Simulation summary

beta-O3Te, ε_[0001] = -1.6%, uniaxial / G0W0+BSE / index of refraction at 589 nm (excitons included) 2.063
NiZn (R-3m) / PBEsol / c-axis resistivity–mean free path product 5.950 10⁻¹⁶ Ω m²
Cd2MgS4Zn (R3m) / SevenNet-0 (machine-learned potential) / bulk modulus 57 GPa
BaLa2Pt8Sr (Immm), in the unit cell of BaSrLa2Au8 / PBEsol / lowest ω_opt(Γ) (< 0 if imaginary) 29.69 cm⁻¹
FInMoO4 (C2/m), ε_[001] = +3%, uniaxial / PBEsol (remark: without LO-TO splitting) / highest Γ-point phonon frequency 975 cm⁻¹
Al4AsNP2 (Amm2) / GFN1-xTB (tight binding) / atomic volume 19.2 A^3/atom
CaI4Sr (P2/m), +2% biaxial strain in (100), no Poisson relaxation / HSE06+BSE / lowest direct exciton binding energy 0.694 eV / index of refraction at 589 nm (excitons included) 2.094
VRu2Hg (Fm-3m), at 10 GPa / PBEsol / density of states within about 0.2 eV of the Fermi energy 1.077 states/eV per atom / mean Fermi speed 2.671 10⁵ m/s
As2Ga2InP (Cm) / r2SCAN / me* 0.06 mₑ
Mg2GeO4 (Fd-3m), -3% uniaxial strain along [001] / rigid-ion Morse (force field) / lowest ω_opt(Γ) (< 0 if imaginary) 192.7 cm⁻¹
Ga2In2S3Te (Cm) / HSE06+D3(BJ) / harmonic mean of the directional hole effective masses 0.336 mₑ / shear modulus (VRH average) 21.03 GPa / Young's modulus (Voigt–Reuss–Hill average) 52.77 GPa / maximum zone-centre vibrational frequency of the computational cell 344.4 cm⁻¹ / Poisson's ratio from the Hill-averaged bulk and shear moduli 0.254
Al6NbTa (C2/m) / PBEsol / lowest ω_opt(Γ) (< 0 if imaginary) 145.9 cm⁻¹
Ag2Se2Sr (I4/mmm) / PET-OMAD-S+D3(BJ) (machine-learned potential) / heat of formation -0.82 eV atom⁻¹
Ge2N2O (Cmc21), -1% uniaxial strain along [010] / r2SCAN / length of lattice vector a 9.350 angstrom / unit-cell edge length b 5.717 angstrom / lattice parameter c 5.125 angstrom / D_calc 4.589 g/cc / nearest-neighbor distance averaged over all atoms 1.784 angstrom / shortest N–neighbor distance in the first coordination shell 1.822 angstrom; vs experiment: Ge2N2O (Cmc21): a = 9.312, b = 5.755, c = 5.105 Å (diffraction, on the paper's own axes)
CoCu2O4Pb (P4/mmm) / PBEsol+SOC / density of states within about 0.2 eV of the Fermi energy 0.569 states/eV per atom / largest single-site spin moment (m_max) 1.355 μB / maximum absolute local orbital moment 0.089 μB
AgAlGa2Pr (I-4m2) / PBEsol / D_calc 7.143 g/cc / nearest-neighbor distance averaged over all atoms 2.653 angstrom / length of lattice vector a 4.181 angstrom / lattice parameter c 11.04 angstrom / average Pr-site bond length (16 nearest neighbors) 3.330 angstrom